{"formula": "1T-zirconium disulfide", "xc": "PET-OMat, harmonic, on a structure that the potential relaxed and DFT didn't", "remark": "without LO-TO splitting", "highest Γ-point phonon frequency [1/cm]": 324, "experiment": "highest zone-centre phonon = 335 cm⁻¹ (Raman at room temperature)"}
{"formula": "stannite-type copper cobalt tin sulfide", "xc": "r²SCANh", "remark": "without LO-TO splitting", "highest Γ-point phonon frequency [1/cm]": 355}
{"formula": "9R-BaRuO3", "sg": "R-3m", "xc": "DFT-PBE", "remark": "without LO-TO splitting", "highest Γ-point phonon frequency [1/cm]": 615, "experiment": "highest zone-centre phonon = 625 cm⁻¹ (9-layer polytype, single crystal, 300 K, Raman scattering)"}
{"formula": "tetragonal Na3PS4", "sg": "P-421c", "xc": "hybrid DFT (HSE06)", "remark": "without LO-TO splitting", "highest Γ-point phonon frequency [1/cm]": 576, "experiment": "highest zone-centre phonon = 570 cm⁻¹ (powder, 100 K, Raman)"}
{"formula": "KTaO3 (potassium tantalate)", "sg": "Pm-3m", "xc": "PET-OMAD, harmonic, on a structure that the potential relaxed and DFT didn't", "remark": "without LO-TO splitting", "highest Γ-point phonon frequency [1/cm]": 526, "experiment": "highest zone-centre phonon = 543 cm⁻¹ (powder, 300 K, infrared reflectivity)"}
{"formula": "Rb2ZrF6 (rubidium hexafluorozirconate)", "sg": "P-3m1", "xc": "optB86b-vdW", "remark": "without LO-TO splitting", "highest Γ-point phonon frequency [1/cm]": 566}
{"formula": "cubic BaF2", "sg": "Fm-3m", "xc": "DFT (LDA)", "remark": "without LO-TO splitting", "highest Γ-point phonon frequency [1/cm]": 256, "experiment": "highest zone-centre phonon = 240.9 cm⁻¹ (fluorite, single crystal, 300 K, Raman spectroscopy)"}
{"formula": "PbF2 (lead fluoride)", "sg": "Fm-3m", "xc": "OFR2", "remark": "without LO-TO splitting", "highest Γ-point phonon frequency [1/cm]": 251, "experiment": "highest zone-centre phonon = 257 cm⁻¹ (300 K, Raman scattering)"}